DFT results

Crystal  Symmetry  Case  Functional  Remark  Result  experiment
rhombohedral LaPd2Sn  R-3m, rhombohedral  -  PBEsol  -  elastic constant C13 61.58 GPa; elastic constant C33 84.26 GPa; elastic constant C44 29.52 GPa; Drude plasma energy (mean over directions) 5.234 eV; Drude plasma energy (in the basal plane) 5.676 eV; Drude plasma energy (along c) 4.213 eV  -
rhombohedral HgSe2Te2Zn3  R3m, rhombohedral  -  MACE-MPA-0 (machine-learned potential)  -  volume 28.4 Å³ per atom  -
orthorhombic CrHfN3Nb  Imm2, orthorhombic  -  BEEF-vdW  -  magnetic moment 0.36 μB per atom  -
monoclinic CGeSi3Sn5  Cm, monoclinic  under 1.5 GPa  PET-MAD-S 1.6 (machine-learned potential)  -  lowest optical phonon at the zone centre (negative if imaginary) 50.61 cm⁻¹  -
LuOs2Si2  I4/mmm  -  PBEsol  -  density 12.66 g/cm³; mean distance to the nearest neighbour 2.525 Å; lattice constant a 4.098 Å; lattice constant c 9.558 Å; mean distance from the Lu site to its 16 nearest neighbours 3.141 Å  a = 4.12, c = 9.573 Å
spinel CdIn2O4  -  -  HSE06  -  calculated band gap 2.54 eV  -
Mg3Se2Te  Imm2  -  OFR2  -  volume 27.9 Å³ per atom  -
AuInSb  R-3m  -  PBEsol  -  density of states within about 0.2 eV of the Fermi level 0.399 states/eV per atom  -
monoclinic S3Ti  P21/m, monoclinic  -  BEEF-vdW  -  formation energy -1.04 eV per atom  -
kesterite Cu2Se4SnZn  I-4, tetragonal  -1% axial strain in the [001] direction  PBEsol  -  lowest optical phonon at the zone centre (negative if imaginary) 58.06 cm⁻¹; mean lattice thermal conductivity at 300 K 7.427 W/(m K); lattice thermal conductivity across the c axis at 300 K 7.494 W/(m K); lattice thermal conductivity along the c axis at 300 K 7.293 W/(m K); mean lattice thermal conductivity at 300 K with a single isotope of each element 7.529 W/(m K)  unstrained Cu2Se4SnZn (I-4): thermal conductivity = 3.2 W/(m K)
monoclinic CdPbSn2Te4  P2/m, monoclinic  -  PET-OMat-S (machine-learned potential)  -  formation energy -0.32 eV per atom  -
orthorhombic Mg4S2Se3Zn  Imm2, orthorhombic  -  BLYP  -  calculated band gap 2.64 eV  -
tetragonal AgY2  I4/mcm, tetragonal  -  HSE06  -  calculated band gap 0.00 eV  -
tetragonal Ca5Mg  P4/mmm, tetragonal  -  PBEsol  -  formation energy -0.02 eV per atom  -
Pb2IrO3  Immm  -  PBEsol  without LO-TO splitting  highest zone-center phonon 781 cm⁻¹  -
otavite (CCdO3)  R-3c, rhombohedral  under 4.5 GPa  LDA  -  volume 10.5 Å³ per atom  CCdO3 (R-3c) at ambient pressure: volume = 11.39 Å³/atom (diffraction)